First-principles data

DFT (PBE) run on Cr2HfN6Ti2Zr in C2, #5 finished: net magnetic moment μ = 0.35 μB per atom
DFT (PBE) run on (010)-oriented HfN3TiV surface in Imm2, #44, slab thickness = 6.5 Å (remark: doubtful) finished: net magnetic moment μ = 0.00 μB per atom
DFT (PBEsol) run on BiBrCdO2 in P21/m, #11 finished: minimum interatomic distance = 2.131 Å
DFT (PBEsol) run on (010)-oriented CdMgS4Zn2 surface in Cm, #8, slab thickness = 3.9 Å finished: electron affinity (EA) = 3.37 eV
revTPSS run on GeSi11 in P3m1, Mg substituting for Si (site 9 of 11), 1 in 44 (remark: doubtful: it includes the strain energy of another functional's geometry) finished: substitution energy = 1.89 eV
DFT (PBE) run on Cd3S2Se2Zn in Fmm2, #42 finished: average bond length from Zn to its 4 closest atoms = 2.433 Å
DFT (PBE) run on Pd4GeSi in P-6, As substituting for Ge (site 3 of 3), 1 in 6 finished: substitution energy = 0.37 eV
EAM (force field) run on (111)-oriented Ag3Ni surface in Pm-3m, #221, slab thickness = 9.2 Å finished: surface energy γ = 1.01 J m⁻²
DFT-LDA run on AlGaIn2N4 in I-4, #82, cadmium substitutional on gallium (Cd_Ga), substitution level 1/4 finished: calculated E_gap (HOMO-LUMO) = 0.000 eV
BLYP run on (100)-oriented BaSi surface in Cmcm, #63, slab thickness = 7.4 Å finished: density of states within about 0.2 eV of the Fermi energy = 0.836 states/eV per atom
rev-vdW-DF2 run on Al4As6GaIn in C222, #21 finished: heat of formation = -0.43 eV/atom
DFT (PBE) run on As2GaIn in P3m1, #156, zinc substitutional on gallium (Zn_Ga), -1.5% (0001) epitaxial strain, dopant fraction 1/9 finished: lattice parameter along the a axis = 4.147 Å, c lattice constant = 7.018 Å, mean dopant-site bond length (CN = 4) = 2.497 Å, relative variation of the volume per atom = 0.174 %
DFT (PBEsol) run on OsFeNi2B4 in Pm finished: density of states within about 0.4 eV of the Fermi energy = 0.427 states/eV per atom
DFT (PBEsol) run on quartz (O2Si) in P3221, #154, (0001)-oriented surface, slab thickness = 12.7 Å finished: electron affinity (EA) = 4.60 eV [experiment: O2Si (phase not stated): electron affinity = 0.9 eV]
PET-OMat-S (machine-learned potential) run on Mo2N in P63/mmc, #194 finished: volume = 12.2 Å^3/atom [experiment: Mo2N (I41/amd): volume = 11.76 Å³/atom (diffraction)]
PBE+D3(BJ) run on (10-10)-oriented AuCu3Sn4 surface in P-3m1, #164, slab thickness = 11.0 Å finished: electron work function = 4.34 eV
DFT-LDA run on (100)-oriented AgAl3La surface in I4mm, #107, slab thickness = 13.1 Å finished: calculated bandgap = 0.00 eV
DFT (PBEsol) run on (100)-oriented N6NbTi5 surface in C2/m, #12, slab thickness = 4.5 Å (remark: doubtful) finished: density of states within about 0.2 eV of the Fermi energy = 0.537 states/eV per atom
SevenNet-0 (machine-learned potential) run on ZrTiNbN3 in Imm2, (010) surface, 4.4 Å film finished: surface energy γ = 1.15 J m⁻²
r2SCAN meta-GGA run on CdTe6Zn5 in P1, #1, sulfur substitutional on tellurium (S_Te) (site 2 of 6), substitution level 1/12 finished: calculated widest gap in the density of states around EF = 1.282 eV, calculated E_gap (HOMO-LUMO) = 1.282 eV
non-SCC DFTB (tight binding) run on SiC in P63/mmc, (10-10) surface, 7.4 Å film finished: surface energy γ = 1.46 J m⁻² [experiment: SiC (hexagonal, P63mc): mean surface energy = 3 J/m²]
PBE+D3 run on (11-20)-oriented AlClCuN surface in P3m1, #156, slab thickness = 9.7 Å (remark: doubtful: it includes the strain energy of another functional's geometry) finished: surface energy γ = 1.21 J m⁻²
DFT (PBEsol) run on (11-20)-oriented Li2Pt surface in P6/mmm, #191, slab thickness = 6.3 Å finished: electron work function = 3.82 eV
GFN1-xTB (tight binding) run on W3MoS6Se2 in Cm finished: calculated widest gap in the density of states around EF = 1.431 eV, calculated E_gap (HOMO-LUMO) = 1.431 eV